Simulation summary

[r²SCAN+rVV10] cubic SiAs4S8 [F-43m]: average volume per atom = 21.8 Å3/atom
[r2SCAN meta-GGA] Fe13Ga3 [Amm2]: average volume per atom = 12.1 Å3/atom
[r2SCAN meta-GGA] tetragonal Ba2CuO2Se [P4/mmm]: average volume per atom = 20.1 Å3/atom
[r²SCAN+U] monoclinic Fe4(PO4)3 [Cc]: average volume per atom = 11.9 Å3/atom
[r2SCAN meta-GGA] tetragonal Ba3Sn2O7 [I4/mmm]: average volume per atom = 15.5 Å3/atom
[r2SCAN meta-GGA] orthorhombic CsY2CuSe4 [Cmcm]: average volume per atom = 27.4 Å3/atom
[r2SCAN meta-GGA] Cs2Li2GeO4 [Ibam]: average volume per atom = 16.1 Å3/atom; vs measured: Cs2Li2GeO4 (P-1): volume 16.72 Å³/atom (diffraction)
[HSE06 hybrid DFT] monoclinic HfMoSb4 [Cm]: average volume per atom = 22.7 Å3/atom
[r2SCAN meta-GGA] tetragonal Zn3BeTe4 [I-42m]: average volume per atom = 27.0 Å3/atom
[r2SCAN meta-GGA] orthorhombic Ca2Co2Rh3B4 [Fmmm]: average volume per atom = 12.9 Å3/atom
[r2SCAN meta-GGA] L12 Ni3Si: average volume per atom = 10.4 Å3/atom
[r2SCAN meta-GGA] LaMnSbO6 [P312]: average volume per atom = 13.2 Å3/atom
[r²SCAN+rVV10] MgAl2Se2S2 [R-3m]: average volume per atom = 22.4 Å3/atom
[r2SCAN meta-GGA] rhombohedral LiCa3RuO6 [R-3c]: average volume per atom = 11.9 Å3/atom
[r²SCAN+rVV10] trigonal Al2VSe4 [P-3m1]: average volume per atom = 23.3 Å3/atom
[r2SCAN meta-GGA] orthorhombic SrAu2In2 [Pnma]: average volume per atom = 24.8 Å3/atom; vs measured: volume 24.10 Å³/atom (273 K, diffraction)
[r2SCAN meta-GGA] Mn2CoGe [Imm2]: average volume per atom = 13.1 Å3/atom
[r2SCAN meta-GGA] orthorhombic Sr3CoNbO7 [Aea2]: average volume per atom = 13.5 Å3/atom
[DFT (PBEsol)] orthorhombic YMoC2 [Pnma]: average volume per atom = 12.7 Å3/atom
[r²SCAN+rVV10] orthorhombic RbKS [Pnma]: average volume per atom = 31.6 Å3/atom
[r²SCAN+rVV10] tetragonal BiSc4Te3 [I4/mmm]: average volume per atom = 25.6 Å3/atom
[r2SCAN meta-GGA] tetragonal CsN3: average volume per atom = 21.8 Å3/atom
[r2SCAN meta-GGA] orthorhombic Y3Pt [Pnma]: average volume per atom = 28.0 Å3/atom
[r2SCAN meta-GGA] B4 MgSe: average volume per atom = 26.3 Å3/atom
[r2SCAN meta-GGA] cubic IrIn2 [Fm-3m]: average volume per atom = 21.4 Å3/atom
[r2SCAN meta-GGA] tetragonal K3Mg2H7 [I4/mmm]: average volume per atom = 14.3 Å3/atom
[r2SCAN meta-GGA] trigonal BaMg2RhH8 [P-3m1]: average volume per atom = 11.0 Å3/atom
[r²SCAN+U] monoclinic Fe2TiO5 [C2/c]: average volume per atom = 10.5 Å3/atom; vs measured: volume 10.43 Å³/atom (diffraction)
[r2SCAN meta-GGA] trigonal MnCo2 [P-3m1]: average volume per atom = 11.8 Å3/atom
[r2SCAN meta-GGA] orthorhombic Hf3Co4Si4 [Immm], spin polarisation off: average volume per atom = 13.6 Å3/atom
[r2SCAN meta-GGA] trigonal La3Ga3Al2SnO14 [P321]: average volume per atom = 13.1 Å3/atom
[r2SCAN meta-GGA] orthorhombic YTa3C4 [Cmmm]: average volume per atom = 12.0 Å3/atom